Relaxed structures from a DFT study of Bi on Ga's site in GaN (P63mc)

They can include metastable forms, forms that only their symmetry keeps from distorting, and reference structures, such as a clean host or a free molecule. Many lattices were held, and may come from another functional.

A supercell with the defect (1 Bi, 35 Ga and 36 N atoms, charge +2), relaxed in r2SCAN:
72
Lattice="9.567 0 0 4.7835 8.2853 0 0 0 10.3854" pbc="T T T"
Ga 3.261 1.861 0.02
Ga 6.308 1.861 0.02
Ga 4.784 4.603 0.003
Ga 7.92 4.655 0.02
Ga 11.215 4.655 0.02
Ga 6.397 7.292 0.02
Ga 12.739 7.293 0.02
Ga 9.568 7.365 0.009
N 3.187 1.843 1.959
N 6.382 1.843 1.959
N 4.784 4.603 1.951
N 7.974 4.6 1.959
N 11.162 4.6 1.959
N 6.376 7.367 1.959
N 9.568 7.365 1.955
N 12.759 7.367 1.959
N 9.568 1.841 2.116
Ga 4.784 0.914 2.608
Ga 3.198 3.687 2.61
Ga 6.371 3.687 2.61
Ga 4.784 6.435 2.61
Ga 7.98 6.448 2.608
Ga 11.156 6.448 2.608
Ga 1.658 0.885 2.665
Ga 7.911 0.885 2.665
Ga 9.568 3.755 2.665
N 1.601 0.918 4.59
N 4.784 0.919 4.55
N 7.968 0.918 4.59
N 3.193 3.684 4.553
N 6.376 3.684 4.553
N 9.568 3.689 4.59
N 4.784 6.441 4.553
N 7.975 6.445 4.55
N 11.16 6.445 4.55
Ga 9.568 1.841 5.198
Ga 3.207 1.852 5.191
Ga 6.362 1.852 5.191
Ga 4.784 4.603 5.197
Ga 7.956 4.613 5.192
Ga 11.18 4.613 5.191
Ga 6.378 7.345 5.191
Ga 12.757 7.345 5.191
Ga 9.568 7.365 5.192
N 3.203 1.85 7.143
N 6.366 1.85 7.143
N 7.959 4.61 7.143
N 11.176 4.61 7.143
N 6.378 7.349 7.143
N 12.758 7.349 7.143
N 9.568 7.365 7.147
N 9.568 1.841 7.189
N 4.784 4.603 7.154
Ga 1.629 0.901 7.69
Ga 7.94 0.901 7.69
Ga 9.568 3.72 7.69
Ga 4.784 0.916 7.775
Ga 3.195 3.685 7.782
Ga 6.374 3.685 7.782
Ga 4.784 6.438 7.782
Ga 7.978 6.446 7.775
Ga 11.158 6.446 7.775
N 1.723 0.847 9.688
N 7.847 0.847 9.689
N 4.784 0.909 9.734
N 3.185 3.68 9.746
N 6.383 3.68 9.746
N 9.568 3.829 9.688
N 4.784 6.449 9.746
N 7.984 6.45 9.734
N 11.152 6.45 9.734
Bi 9.568 1.841 10.379

A supercell with the defect (1 Bi, 95 Ga and 96 N atoms, charge +2), relaxed in r2SCAN:
192
Lattice="12.756 0 0 6.378 11.047 0 0 0 15.5782" pbc="T T T"
Ga 6.379 1.844 0
Ga 3.281 1.86 0.017
Ga 9.478 1.862 0.017
Ga 4.796 4.61 0
Ga 7.959 4.61 0
Ga 11.097 4.674 0.018
Ga 14.414 4.674 0.018
Ga 6.378 7.349 0
Ga 9.565 7.363 0.001
Ga 12.757 7.378 0.002
Ga 15.948 7.365 0
Ga 8.001 10.035 0.018
Ga 17.513 10.038 0.018
Ga 11.174 10.121 0.002
Ga 14.342 10.122 0.002
N 3.187 1.841 1.958
N 6.377 1.842 1.953
N 9.567 1.842 1.958
N 4.78 4.6 1.953
N 7.973 4.601 1.953
N 11.159 4.602 1.959
N 14.35 4.601 1.958
N 6.377 7.365 1.953
N 9.565 7.363 1.953
N 12.755 7.362 1.955
N 15.946 7.363 1.953
N 7.971 10.124 1.959
N 11.16 10.126 1.955
N 14.352 10.126 1.955
N 17.541 10.125 1.958
N 12.755 1.841 2.108
Ga 4.797 0.915 2.609
Ga 7.958 0.915 2.609
Ga 3.196 3.686 2.616
Ga 6.377 3.683 2.602
Ga 9.557 3.686 2.617
Ga 4.784 6.442 2.602
Ga 7.97 6.442 2.602
Ga 11.159 6.458 2.61
Ga 14.352 6.458 2.609
Ga 6.377 9.194 2.617
Ga 9.578 9.196 2.61
Ga 12.756 9.205 2.602
Ga 15.933 9.196 2.61
Ga 1.659 0.881 2.664
Ga 11.095 0.882 2.663
Ga 12.754 3.758 2.664
N 1.6 0.918 4.583
N 4.784 0.921 4.556
N 7.974 0.921 4.556
N 11.158 0.918 4.583
N 3.188 3.682 4.561
N 6.379 3.683 4.551
N 9.569 3.682 4.561
N 12.756 3.688 4.583
N 4.784 6.444 4.551
N 7.973 6.444 4.551
N 11.162 6.444 4.556
N 14.351 6.443 4.556
N 6.379 9.208 4.561
N 9.567 9.207 4.556
N 12.757 9.206 4.551
N 15.947 9.206 4.556
Ga 3.201 1.846 5.216
Ga 6.379 1.844 5.199
Ga 9.557 1.846 5.216
Ga 12.757 1.842 5.218
Ga 4.788 4.605 5.198
Ga 7.969 4.606 5.198
Ga 11.153 4.611 5.216
Ga 14.361 4.611 5.216
Ga 6.379 7.36 5.198
Ga 9.565 7.364 5.199
Ga 12.757 7.368 5.199
Ga 15.948 7.364 5.199
Ga 7.975 10.115 5.216
Ga 11.165 10.126 5.199
Ga 14.349 10.126 5.199
Ga 17.539 10.115 5.216
N 6.377 1.842 7.149
N 4.784 4.603 7.148
N 7.97 4.603 7.149
N 6.377 7.362 7.149
N 9.565 7.364 7.149
N 12.755 7.365 7.149
N 15.945 7.364 7.149
N 11.162 10.126 7.149
N 14.349 10.126 7.149
N 3.189 1.841 7.162
N 9.566 1.841 7.162
N 12.755 1.841 7.164
N 11.16 4.603 7.162
N 14.35 4.603 7.162
N 7.972 10.125 7.162
N 17.539 10.125 7.162
Ga 1.596 0.919 7.797
Ga 4.788 0.917 7.788
Ga 7.967 0.917 7.788
Ga 11.159 0.919 7.797
Ga 3.194 3.685 7.79
Ga 6.377 3.683 7.789
Ga 9.56 3.685 7.79
Ga 12.755 3.684 7.797
Ga 4.783 6.443 7.789
Ga 7.971 6.443 7.789
Ga 11.161 6.449 7.788
Ga 14.35 6.449 7.788
Ga 6.377 9.199 7.79
Ga 9.571 9.203 7.788
Ga 12.756 9.206 7.788
Ga 15.94 9.203 7.788
N 4.788 0.919 9.743
N 7.969 0.919 9.743
N 3.194 3.686 9.744
N 6.378 3.684 9.745
N 9.562 3.686 9.744
N 4.784 6.444 9.745
N 7.973 6.445 9.745
N 11.162 6.45 9.743
N 14.351 6.45 9.743
N 6.379 9.2 9.744
N 9.572 9.204 9.743
N 12.757 9.207 9.743
N 15.941 9.205 9.743
N 1.596 0.921 9.761
N 11.161 0.921 9.761
N 12.756 3.684 9.761
Ga 3.203 1.847 10.364
Ga 6.379 1.844 10.376
Ga 9.554 1.847 10.364
Ga 12.757 1.842 10.372
Ga 4.788 4.606 10.38
Ga 7.968 4.606 10.38
Ga 11.15 4.613 10.363
Ga 14.362 4.613 10.364
Ga 6.378 7.36 10.38
Ga 9.565 7.364 10.376
Ga 12.757 7.369 10.377
Ga 15.947 7.365 10.376
Ga 7.975 10.112 10.363
Ga 11.165 10.126 10.377
Ga 14.349 10.126 10.377
Ga 17.538 10.113 10.364
N 3.204 1.847 12.329
N 6.377 1.844 12.336
N 9.551 1.848 12.329
N 4.784 4.603 12.341
N 7.969 4.604 12.341
N 11.146 4.613 12.328
N 14.363 4.613 12.329
N 6.377 7.361 12.341
N 9.563 7.362 12.335
N 12.755 7.366 12.337
N 15.947 7.363 12.336
N 7.974 10.108 12.328
N 11.162 10.125 12.337
N 14.349 10.126 12.338
N 17.538 10.109 12.329
N 12.756 1.841 12.382
Ga 1.631 0.897 12.878
Ga 11.124 0.899 12.879
Ga 12.754 3.726 12.878
Ga 4.795 0.916 12.965
Ga 7.96 0.916 12.965
Ga 3.195 3.686 12.967
Ga 6.377 3.682 12.973
Ga 9.558 3.687 12.967
Ga 4.783 6.443 12.973
Ga 7.971 6.443 12.973
Ga 11.158 6.457 12.964
Ga 14.352 6.457 12.965
Ga 6.377 9.195 12.967
Ga 9.576 9.196 12.964
Ga 12.756 9.206 12.973
Ga 15.935 9.197 12.965
N 1.729 0.839 14.882
N 11.033 0.845 14.882
N 4.803 0.911 14.927
N 7.956 0.912 14.927
N 3.185 3.68 14.936
N 6.378 3.68 14.934
N 9.57 3.682 14.935
N 12.753 3.841 14.882
N 4.782 6.445 14.934
N 7.975 6.445 14.934
N 11.161 6.467 14.927
N 14.352 6.467 14.927
N 6.379 9.208 14.935
N 9.586 9.195 14.926
N 12.758 9.207 14.932
N 15.93 9.196 14.927
Bi 12.76 1.844 15.563

A supercell with the defect (1 Bi, 35 Ga and 36 N atoms, charge +2), relaxed in HSE06 with r2SCAN's correction to the forces for the k-mesh:
72
Lattice="9.5511 0 0 4.7755 8.2715 0 0 0 10.3603" pbc="T T T"
Ga 3.257 1.861 0.019
Ga 6.299 1.861 0.018
Ga 4.778 4.598 0.001
Ga 7.909 4.649 0.018
Ga 11.199 4.649 0.018
Ga 6.388 7.283 0.018
Ga 12.719 7.283 0.018
Ga 9.553 7.355 0.007
N 4.773 4.593 1.945
N 9.548 7.35 1.95
N 3.178 1.837 1.953
N 6.368 1.837 1.953
N 7.957 4.59 1.953
N 11.14 4.59 1.953
N 6.362 7.352 1.953
N 12.734 7.352 1.953
N 9.548 1.835 2.092
Ga 4.773 0.91 2.6
Ga 3.189 3.679 2.602
Ga 6.358 3.679 2.602
Ga 4.773 6.423 2.602
Ga 7.963 6.435 2.6
Ga 11.134 6.435 2.6
Ga 1.651 0.881 2.655
Ga 7.895 0.881 2.655
Ga 9.549 3.746 2.655
N 4.778 0.919 4.539
N 3.189 3.68 4.541
N 6.367 3.68 4.541
N 4.778 6.432 4.541
N 7.964 6.437 4.539
N 11.144 6.437 4.539
N 1.599 0.918 4.576
N 7.957 0.918 4.576
N 9.554 3.684 4.576
Ga 9.553 1.84 5.181
Ga 3.203 1.851 5.177
Ga 6.353 1.851 5.177
Ga 4.778 4.597 5.182
Ga 7.944 4.607 5.177
Ga 11.163 4.607 5.177
Ga 6.369 7.335 5.177
Ga 12.738 7.335 5.177
Ga 9.553 7.355 5.178
N 3.193 1.843 7.126
N 6.353 1.843 7.126
N 4.773 4.593 7.136
N 7.944 4.599 7.127
N 11.153 4.599 7.126
N 6.364 7.336 7.126
N 9.548 7.35 7.13
N 12.733 7.335 7.126
N 9.548 1.835 7.17
Ga 1.622 0.898 7.669
Ga 7.924 0.898 7.67
Ga 9.549 3.711 7.67
Ga 4.773 0.912 7.753
Ga 3.187 3.677 7.761
Ga 6.36 3.677 7.761
Ga 4.773 6.425 7.761
Ga 7.961 6.434 7.754
Ga 11.136 6.434 7.754
N 1.71 0.856 9.67
N 4.778 0.911 9.711
N 7.846 0.855 9.671
N 3.182 3.676 9.723
N 6.375 3.676 9.723
N 9.555 3.811 9.671
N 4.778 6.441 9.722
N 7.971 6.441 9.711
N 11.136 6.441 9.711
Bi 9.553 1.84 10.351

A supercell with the defect (1 Bi, 35 Ga and 36 N atoms, charge +2), relaxed in PBEsol with r2SCAN's correction to the forces for the k-mesh:
72
Lattice="9.5416 0 0 4.7708 8.2633 0 0 0 10.3637" pbc="T T T"
Ga 3.255 1.859 0.02
Ga 6.293 1.859 0.02
Ga 4.773 4.593 0.003
Ga 7.9 4.645 0.02
Ga 11.188 4.645 0.02
Ga 6.381 7.275 0.02
Ga 9.544 7.348 0.008
Ga 12.707 7.276 0.02
N 4.768 4.588 1.945
N 9.539 7.342 1.949
N 3.175 1.835 1.954
N 6.361 1.835 1.954
N 7.948 4.585 1.954
N 11.129 4.585 1.954
N 6.355 7.343 1.954
N 12.722 7.344 1.953
N 9.539 1.834 2.116
Ga 4.768 0.908 2.602
Ga 3.185 3.675 2.604
Ga 6.35 3.675 2.604
Ga 4.768 6.415 2.604
Ga 7.955 6.428 2.602
Ga 11.123 6.428 2.602
Ga 1.65 0.879 2.658
Ga 7.886 0.88 2.658
Ga 9.538 3.743 2.658
N 4.774 0.918 4.539
N 3.187 3.677 4.541
N 6.361 3.677 4.541
N 4.774 6.425 4.541
N 7.957 6.431 4.539
N 11.133 6.431 4.539
N 1.599 0.917 4.579
N 7.949 0.917 4.579
N 9.545 3.682 4.579
Ga 3.201 1.85 5.18
Ga 6.347 1.85 5.18
Ga 9.544 1.839 5.184
Ga 4.773 4.593 5.186
Ga 7.936 4.603 5.18
Ga 11.153 4.603 5.18
Ga 6.363 7.327 5.18
Ga 9.544 7.348 5.181
Ga 12.726 7.327 5.18
N 3.191 1.842 7.126
N 6.345 1.842 7.126
N 4.768 4.588 7.137
N 7.934 4.595 7.126
N 11.143 4.595 7.126
N 6.357 7.326 7.126
N 9.539 7.342 7.131
N 12.72 7.326 7.126
N 9.539 1.833 7.171
Ga 1.62 0.896 7.672
Ga 7.916 0.896 7.672
Ga 9.539 3.708 7.672
Ga 4.768 0.911 7.757
Ga 3.183 3.673 7.765
Ga 6.353 3.673 7.765
Ga 4.768 6.418 7.765
Ga 7.953 6.427 7.757
Ga 11.125 6.427 7.757
N 1.726 0.843 9.664
N 7.822 0.844 9.663
N 4.774 0.909 9.712
N 3.179 3.672 9.724
N 6.368 3.673 9.724
N 9.544 3.829 9.664
N 4.774 6.434 9.723
N 7.965 6.436 9.712
N 11.125 6.436 9.712
Bi 9.545 1.84 10.356
